Computed values

compound & symmetry & system & theory & remark & result & experimental value \\
\hline
Na$_6$FeB$_4$O$_{10}$ & P$\bar{1}$ & - & PBE+U & - & magnetic moment 0.2 μB per atom & - \\
BaPtSb & P$\bar{6}$m2 & - & GGA-PBE & doubtful & mean Fermi velocity 4.247 10⁵ m/s & - \\
Cd$_2$AsCl & P3m1 & biaxial ε$_∥$ = +2.4%, (0001) plane & GGA-PBE & without LO-TO splitting & highest zone-center phonon 191 cm⁻¹ & - \\
InBP$_2$ & P$\bar{4}$m2 & - & HSEsol & - & theoretical band gap 0.8 eV & - \\
ScIn$_3$Al$_2$N$_6$ & P3m1 & - & PET-OMAD-S (machine-learned potential) & - & bulk modulus 151 GPa & - \\
MgY$_2$GeS$_6$ & P$\bar{6}$m2 & at a pressure of 8 GPa & GGA-PBE & - & lattice constant a 4.124 Å; lattice constant c 14.47 Å; density 3.639 g/cm³; mean distance to the nearest neighbour 2.419 Å; shortest distance from Ge to its first shell of neighbours 2.301 Å; longest distance from Ge to its first shell of neighbours 2.381 Å & - \\
LiNbO3-type magnesium metastannate & - & under uniaxial strain of -3% in the [0001] direction, other dimensions fixed & GGA-PBEsol & - & mean distance to the nearest neighbour 2.020 Å; shortest distance from O to its first shell of neighbours 2.018 Å; longest distance from O to its first shell of neighbours 2.151 Å & - \\
ZrTaMn & Imma & biaxial ε$_∥$ = -2%, (010) plane & PET-OMAD-S (machine-learned potential) & - & energy relative to the unstrained cell 11.23 meV/atom; mean in-plane stress, positive in tension -5.919 GPa & - \\
In$_6$PN$_5$ & P31m & - & GFN1-xTB (tight binding) & - & volume 19 Å³ per atom & - \\
TaNbSe5 & I4mm & - & SevenNet-0 (machine-learned potential) & - & formation energy -0.3 eV per atom & - \\
In & Im-3m & - & rev-vdW-DF2 & - & theoretical band gap 0.0 eV & In (I4/mmm): band gap = 0 eV (a metal, no gap) \\
MgFBr & P6$_3$/mmc & +1.2% strain applied along the [1$\bar{1}$00] axis & optB88-vdW & doubtful: the cell may not be fully relaxed & electron effective mass 0.38 electron masses & - \\
La$_3$TaO$_7$ & C222$_1$ & - & GGA-PBEsol & - & hole mass (harmonic mean over directions) 1.935 m_e & - \\
Ba$_2$RuNbO$_6$ & P4/mmm & - & SCAN & - & density of states within about 0.2 eV of the Fermi level 0.469 states/eV per atom; largest spin moment on one atom 0.001 μB & - \\
HfVTe$_4$ & - & sheet & GGA-PBEsol & - & mean distance to the nearest neighbour 2.745 Å; height between the outermost atoms 3.616 Å; lattice constant a 3.722 Å; lattice constant b 6.402 Å; mean distance from the Te site to its 3 nearest neighbours 2.778 Å & - \\
MgBe$_2$As$_2$ & P$\bar{3}$m1 & - & HSE06@PBE & - & theoretical smallest direct gap 3.294 eV & - \\
HfTaO$_4$ & P$\bar{4}$m2 & - & GGA-PBE & - & density of states within about 0.2 eV of the Fermi level 0.681 states/eV per atom & - \\
cubic CaZrO3 & Pm-3m & - & GGA-PBE & - & electron effective mass 0.53 electron masses & - \\
WVO$_4$ & Cmmm & biaxial ε$_∥$ = +1%, (001) plane & LDA & - & lattice constant a 6.649 Å; lattice constant b 6.788 Å; lattice constant c 2.684 Å; density 8.192 g/cm³; mean distance to the nearest neighbour 1.925 Å; shortest distance from V to its first shell of neighbours 1.919 Å & - \\
InBr3 & P21/c & - & LDA & - & volume 31 Å³ per atom & InBr3 (C2/m): volume = 30.33 Å³/atom (diffraction) \\
Al$_2$NAs & P3m1 & at a pressure of 2 GPa & rev-vdW-DF2 & - & density of states within about 0.4 eV of the Fermi level 0.241 states/eV per atom & - \\
trigonal Se & P3221 & +1% biaxial strain in the (0001) plane, other dimensions held & MACE-MPA-0+D3(BJ) (machine-learned potential) & doubtful: it relaxed to a cell whose proportions differ from the given one's by over 8% & energy relative to the unstrained cell 0.679 meV/atom; mean in-plane stress, positive in tension 0.366 GPa & - \\
monoclinic lithium zirconate & C2/c & biaxial ε$_∥$ = +1%, (001) plane & mBJ & - & electron effective mass 1.02 electron masses & - \\
Fe$_2$Co$_2$Ni & R3m & using the Fe$_2$Co$_2$Pt cell parameters & GGA-PBEsol & - & magnetic moment 1.9 μB per atom & - \\
CsKMnF6 & F-43m & on the lattice of CsRbMnF6 & PBE+U & - & magnetic moment 0.3 μB per atom & - \\
ordered WSe$_{0.5}$Te$_{1.5}$ & P3m1 & under uniaxial strain of -4.5% in the [1$\bar{1}$00] direction, other dimensions fixed & HSE06@PBE & - & theoretical smallest direct gap 1.474 eV & - \\
fcc Ir & Fm-3m & - & GGA-PBE & - & elastic constant C44 268.3 GPa; Poisson's ratio (Hill average) 0.234; longitudinal speed of sound in a polycrystal 5.489 km/s; transverse speed of sound in a polycrystal 3.234 km/s; elastic Debye temperature 438.6 K & C44 = 270 GPa (0 K), Poisson's ratio = 0.26 (fcc, 293 K), longitudinal speed of sound = 5285 m/s, or 5.285 km/s (polycrystal, 293 K), transverse speed of sound = 3050 m/s (fcc), Debye temperature = 420 K (calorimetric, fit of specific heat) \\
GaAl$_2$As$_2$Sb & Imm2 & - & vdW-DF-cx & - & theoretical band gap 1.1 eV & - \\
zinc-blende gallium bismuthide & F$\bar{4}$3m & +0.5% strain applied along the [110] axis & GGA-PBEsol & - & density of states within about 0.2 eV of the Fermi level 0.097 states/eV per atom; energy relative to the unstrained cell 0.101 meV/atom; uniaxial stress, positive in tension 0.266 GPa & - \\
NiAl$_2$ & P$\bar{3}$m1 & -1.6% strain applied along the [0001] axis & rev-vdW-DF2 & - & lowest optical phonon at the zone centre (negative if imaginary) 173.7 cm⁻¹ & - \\
Bi$_2$PtSnO$_6$ & R$\bar{3}$ & - & SevenNet-0 (machine-learned potential) & without LO-TO splitting & highest zone-center phonon 494 cm⁻¹ & - \\
Ag3Au3Pb2 & R3m & - & GGA-PBEsol & - & density of states within about 0.2 eV of the Fermi level 0.272 states/eV per atom & - \\